We ran PBE on Nb2ZrC3 (P-3m1) and found that its average volume per atom is 11.9 A^3/atom.

We ran r2SCAN+rVV10 on B2NAs (P-4m2) (biaxial ε∥ = +1%, (001) plane) and found that its average volume per atom is 9.7 A^3/atom.

We ran LDA on Nb (Im-3m) and found that its average volume per atom is 17.4 A^3/atom. In the lab, it shows a volume of 18.56 Å³/atom (diffraction).

We ran PBEsol on potassium nitrate (KNO3) (R3m) (pressurized to 16 GPa) and found that its average volume per atom is 10.4 A^3/atom. In experiments on KNO3 (R3m) at ambient pressure, the volume is 15.04 Å³/atom (123 K, diffraction).

When antifluorite potassium telluride (uniaxial [001] strain of +1%) is calculated with r2SCAN, the average volume per atom is 45.9 A^3/atom. Experiment gives unstrained K2Te (Fm-3m) a volume of 45.15 Å³/atom (diffraction).

We ran r2SCAN on 2H-copper indium oxide and found that its average volume per atom is 13.7 A^3/atom. As measured, CuInO2 (R-3m) has a volume of 13.60 Å³/atom (diffraction).

When Sc2AlN3 (Immm) is calculated with PET-MAD-S 1.6 (machine-learned potential), the average volume per atom is 10.3 A^3/atom.

When niobium diphosphide (NbP2) (C2/m) is calculated with rev-vdW-DF2, the average volume per atom is 16.1 A^3/atom.